Simulation summary

yttrium disilicide [P6/mmm], uniaxial ε_[1$\bar{1}$00] = +3.6%, ε$_⊥$ = 0 by SCAN+rVV10 => D(E) averaged from about 0.2 eV below to about 0.2 eV above E$_F$ 0.549 states/eV per atom, average band velocity magnitude at E$_F$ 7.230 10⁵ m/s, longitudinal stress in uniaxial tension (+) or compression (−) 2.833 GPa
RhPtGe [F$\bar{4}$3m] by HSE06 => bulk modulus B 211 GPa
BaCuAs$_2$ [Cmcm], -1% isotropic strain within the (001) plane by PBEsol => average volume per atom 22 Å3/atom
Ba$_2$Ni$_2$SnSbGe$_4$ [Amm2] by r²SCAN+rVV10 => D(E) averaged from about 0.2 eV below to about 0.2 eV above E$_F$ 0.350 states/eV per atom
Sr$_2$RuH$_6$ [Fm$\bar{3}$m], +1% isotropic strain within the (001) plane by r²SCAN+D3(BJ)-ATM => static k value 10
Zr4S5Se3 [Pm] by rVV10 => average volume per atom 24 Å3/atom
Ir$_2$PdIn$_2$Ga [I4mm] by PET-OMAD-S (machine-learned potential) => formation energy from the elements -0.3 eV atom⁻¹
YAgCuSi$_2$ [I$\bar{4}$m2] by r2SCAN => phonon-induced electrical resistivity parallel to the basal plane at 300 K 10.60 μΩ cm, ρ$_c$ (phonon-limited, 300 K) 11.85 μΩ cm, electron-phonon coupling parameter 0.199, conduction-electron mean free path at 300 K 19.23 nm
Ba3Hf2SnO9 [P-3m1] by HSE06 => calculated E$_g$ 5.9 eV
Ga$_2$SiS [I$\bar{4}$2d] by PET-OMAD-S+D3(BJ) (machine-learned potential) => average volume per atom 21 Å3/atom
Au$_3$PSe$_4$ [I$\bar{4}$2m] by HSE06 => average volume per atom 25 Å3/atom
In$_3$P$_2$As [C2/m] by PBEsol => formation energy from the elements -0.1 eV atom⁻¹
ZrNbGe$_2$Sb$_2$ [P4mm], -2% isotropic strain within the (001) plane by PBEsol => D(E) averaged from about 0.2 eV below to about 0.2 eV above E$_F$ 0.267 states/eV per atom, energy difference ΔE with respect to the unstrained lattice 12.38 meV/atom, ⟨σ$_∥$⟩ (tension positive) -5.155 GPa
chalcopyrite zinc tin diarsenide [I$\bar{4}$2d] by PBEsol (remark: without LO-TO splitting) => top zone-centre optical mode 239 1/cm
ordered Al$_{0.5}$Ga$_{0.5}$N [P$\bar{4}$m2], SL with (m, n) = (2, 2) by G0W0+BSE => n$_{BSE}$(589 nm) 2.238
Pb$_4$GeSe$_3$Te$_2$ [R3m], in the Pb$_4$SnSe$_3$Te$_2$ lattice by GFN1-xTB (tight binding) => lowest zone-center optical phonon frequency (negative if imaginary) -136.9 1/cm
SbAsN$_6$ [R3], uniaxially strained by +1.5% along [11$\bar{2}$0] by PET-OMAD-S (machine-learned potential) => average volume per atom 12 Å3/atom
KBiTi$_2$O$_6$ [Pmm2] by vdW-DF (remark: doubtful: it includes the strain energy of another functional's geometry) => formation energy from the elements -2.7 eV atom⁻¹
CdScSe2 [R-3m] by PET-OMat-S (machine-learned potential) (remark: without LO-TO splitting) => top zone-centre optical mode 277 1/cm
FeCu$_2$Sn$_4$ [I4/mmm] by r2SCAN (remark: without LO-TO splitting) => top zone-centre optical mode 179 1/cm
Be2Mg2Se3Te [R3m] by PBEsol+D3(BJ)+U => lowest zone-center optical phonon frequency (negative if imaginary) 13.02 1/cm
SnPtTe$_4$ [P2/m] by r2SCAN => formation energy from the elements -0.1 eV atom⁻¹
V2SiO5 [I41/amd], -4.5% uniaxial strain along [001], other dimensions held by HSE06 => net magnetic moment μ 0.5 μ_B/atom
CaZnSSe [Pmm2] by LDA => average volume per atom 25 Å3/atom
NiWO4 [P2/c], -0.75% biaxial strain in the (010) plane by PBEsol (remark: not the ground state; without LO-TO splitting) => top zone-centre optical mode 835 1/cm; vs experiment: unstrained NiWO4 (monoclinic wolframite, P2/c): highest zone-centre phonon 892 cm⁻¹ (single crystal, 300 K, polarized Raman scattering)
CaCo$_2$SiSb [I4mm], +2.4% isotropic strain within the (001) plane by r2SCAN => average volume per atom 17 Å3/atom
ordered AlAs$_{0.6}$Sb$_{0.4}$ [R3m] by LDA => m$_e$* 0.10 m0
Ba$_2$As [I4/mmm], +3% isotropic strain within the (100) plane by MACE-MPA-0 (machine-learned potential) => average volume per atom 40 Å3/atom; vs experiment: unstrained Ba2As (I4/mmm): volume 38.07 Å³/atom (diffraction)
Ti$_2$Pt$_2$GeSi [R3m] by PET-OMat-S (machine-learned potential) => bulk modulus B 158 GPa
Sc$_3$AlGeO$_8$ [Cm] by LDA => hole conductivity effective mass (directional harmonic mean) 2.005 m0
CdZn$_4$STe$_4$ [I$\bar{4}$] by HLE16 => hole conductivity effective mass (directional harmonic mean) 0.408 m0
BaSr$_3$Mg$_2$P$_4$ [Cm] by vdW-DF3-opt2 => enthalpy of mixing ΔH$_{mix}$ from the Cmc21 end members Ba$_2$MgP$_2$ and Sr$_2$MgP$_2$ 17.21 meV/atom